Calculated properties

## ordered Zr0.5Ti0.5Te2 in P2/m, Zr-site vanadium, 1-in-4 replacement
r2SCAN meta-GGA results
D(E) averaged from about 0.4 eV below to about 0.4 eV above EF: 0.376 states/eV per atom
spin polarisation in the vicinity of the Fermi level: 29.09 %
total spin moment ms of the cell: 2.287 μB
max. atomic spin moment ms: 2.125 μB

## MgPt2La2 in P4/mbm
HSE03 results
D(E) averaged from about 0.4 eV below to about 0.4 eV above EF: 0.641 states/eV per atom

## NbZrHf6N8 in Cm, point defect V_N^{×} (site 7 of 8), 48-atom host supercell
HSE06 hybrid DFT results
remark: doubtful: the cells may differ in a second way, such as a distortion that only some of them made, so their differences needn't come from the stated change
D(E) averaged from about 0.4 eV below to about 0.4 eV above EF: 0.258 states/eV per atom

## CuIrCa4 in C2/c
r2SCAN meta-GGA results
D(E) averaged from about 0.4 eV below to about 0.4 eV above EF: 0.513 states/eV per atom

## Fe2P (diiron phosphide) in Pnma
rMS-RPBEl results
D(E) averaged from about 0.4 eV below to about 0.4 eV above EF: 0.800 states/eV per atom
spin polarisation in the vicinity of the Fermi level: 2.59 %
max. atomic spin moment ms: 1.578 μB
measured: Fe2P (P-62m): ordered moment = 1.7 μB (single crystal, for Fe, 77 K, polarized neutron diffraction at liquid-nitrogen temperature)

## V5S8 (pentavanadium octasulfide) in C2/m, point defect Sc_V (site 1 of 3), 1-in-10 replacement
DFT-LDA results
D(E) averaged from about 0.4 eV below to about 0.4 eV above EF: 0.641 states/eV per atom
spin polarisation in the vicinity of the Fermi level: 10.86 %
total spin moment ms of the cell: 1.391 μB
max. atomic spin moment ms: 1.417 μB

## Al12W in Im-3
r2SCAN meta-GGA results
D(E) averaged from about 0.4 eV below to about 0.4 eV above EF: 0.315 states/eV per atom

## Al4Pt2Ir in C2/m
DFT (PBEsol) results
D(E) averaged from about 0.4 eV below to about 0.4 eV above EF: 0.143 states/eV per atom

## MgPt7Sb2P2 in C2/m, Bi substituting for Sb, 1 in 8
MS-PBEl results
remark: doubtful
D(E) averaged from about 0.4 eV below to about 0.4 eV above EF: 0.383 states/eV per atom

## Mg2Pt3Pd8 in P-1
HSE06 hybrid DFT results
D(E) averaged from about 0.4 eV below to about 0.4 eV above EF: 0.761 states/eV per atom

## TaSn2VSe8 in P2/m
r²SCAN+D3(BJ)-ATM results
D(E) averaged from about 0.4 eV below to about 0.4 eV above EF: 0.405 states/eV per atom
spin polarisation in the vicinity of the Fermi level: 37.80 %
max. atomic spin moment ms: 1.508 μB

## Ru12Sc2P7 in P-6, point defect V_Sc^{×} (15-fold site), 42-atom host supercell
r2SCAN meta-GGA results
D(E) averaged from about 0.4 eV below to about 0.4 eV above EF: 0.564 states/eV per atom

## Mo2IrCo in P4/mmm
HSEsol results
D(E) averaged from about 0.4 eV below to about 0.4 eV above EF: 0.465 states/eV per atom

## Y8ZnAl2 in P-1, Sr substituting for Y (next to 2 Al, 10 Y and 1 Zn), 1 in 24
BLYP results
D(E) averaged from about 0.4 eV below to about 0.4 eV above EF: 1.117 states/eV per atom

## CaHfCu4Al2 in P-6m2, Mo substituting for Hf, 1 in 4
HSE06 hybrid DFT results
D(E) averaged from about 0.4 eV below to about 0.4 eV above EF: 0.336 states/eV per atom

## BaMg5Al2 in Immm, Sr substituting for Ba, 25% Sr
optB88-vdW results
D(E) averaged from about 0.4 eV below to about 0.4 eV above EF: 0.382 states/eV per atom

## Rh4NiSi2 in R-3m, Al substituting for Si, 1 in 8
DFT (PBEsol) results
D(E) averaged from about 0.4 eV below to about 0.4 eV above EF: 0.873 states/eV per atom
spin polarisation in the vicinity of the Fermi level: -3.93 %

## AlTi2C MAX phase in P63/mmc, point defect O_C, 1-in-8 replacement
MS0 results
D(E) averaged from about 0.4 eV below to about 0.4 eV above EF: 0.386 states/eV per atom

## In6La5Sr in Immm
BLYP results
D(E) averaged from about 0.4 eV below to about 0.4 eV above EF: 0.810 states/eV per atom

## MnCo3Se4 in P-43m, Cu substituting for Mn, 1 in 4
DFT-LDA results
D(E) averaged from about 0.4 eV below to about 0.4 eV above EF: 0.963 states/eV per atom

## A15 SnV3 in Pm-3n, point defect Ti_Sn, 25% Ti-doped
HISS results
D(E) averaged from about 0.4 eV below to about 0.4 eV above EF: 0.801 states/eV per atom

## PtZrSe2Te2 in P3m1, point defect V_Zr^{×} (next to 6 Se), 36-atom host supercell
rev-vdW-DF2 results
D(E) averaged from about 0.4 eV below to about 0.4 eV above EF: 0.367 states/eV per atom

## anti-ReO3-type trisodium nitride
HSE06 hybrid DFT results
D(E) averaged from about 0.4 eV below to about 0.4 eV above EF: 0.594 states/eV per atom

## A15 PtMo3, point defect Bi_Pt, 1-in-8 replacement
DFT (PBEsol) results
D(E) averaged from about 0.4 eV below to about 0.4 eV above EF: 0.925 states/eV per atom